With HISS, we obtain for tetragonal GaCuV2 (P4/mmm, tetragonal) a lowest q = 0 optical phonon frequency ν_opt (minus sign if imaginary) of 204.0 cm⁻¹. Calculations on tetragonal ordered Na0.5K0.5CdAs (P4mm, tetragonal) with mTASK (remark: doubtful) yield a directionally averaged hole effective mass (harmonic mean) of 0.436 mₑ. Calculations on monoclinic CaGeCl4 (C2/m, monoclinic) with rVV10 yield a bulk modulus of 21 GPa. With sX-LDA, we obtain for tetragonal Ga4CN2O (I-42m, tetragonal) a calculated band gap of 2.28 eV. Calculations on orthorhombic ordered Ga0.4Al0.6P0.6Sb0.4 (Imm2, orthorhombic) with r2SCAN (remark: doubtful) yield an electron effective mass of 0.38 mₑ. Calculations on orthorhombic HgPb7Te8 (Pmmm, orthorhombic) with HSE06 yield an a of 4.565 angstrom, a b-axis lattice constant of 6.506 angstrom, a cell length c of 18.21 angstrom, a crystal density of 8.202 g/cm^3 and an average nearest-neighbor distance ⟨d_NN⟩ of 3.200 angstrom. With HSE12s, we obtain for hexagonal AlRuHf4C2 (P-6m2, hexagonal) a mean density of states in a window of roughly ±0.2 eV centred on E_F of 0.440 states/eV per atom. With MACE-MPA-0 (machine-learned potential), we obtain for orthorhombic Cu2Ru (Immm, orthorhombic) a G_H of 56.99 GPa, a VRH-averaged elastic modulus E of 155.7 GPa, a Poisson's ratio (Hill) of 0.366, a polycrystalline P-wave velocity of 5.207 km/s, a transverse wave speed c_T in a polycrystalline solid of 2.394 km/s and a Debye temperature Θ_D from the average sound velocity of 344.2 K. With PBEsol, we obtain for CsRbMg3SiAs4 (P2) (+3% shear strain between [010] and [100]) (remark: doubtful) a static relative permittivity of 13.8. With M05, we obtain for tetragonal ordered Mg0.5Cd0.5Te (P-4m2, tetragonal) a calculated band gap of 3.37 eV. Calculations on monoclinic Bi2GaScS6 (Pm, monoclinic) with r²SCAN+rVV10+SOC yield a heat of formation of -0.89 eV per atom. With MS-B86bl, we obtain for hexagonal BeO (P63/m, hexagonal) an atomic volume of 8.3 Å³ per atom. In experiments on BeO (P63mc), the volume is 6.90 Å³/atom (diffraction).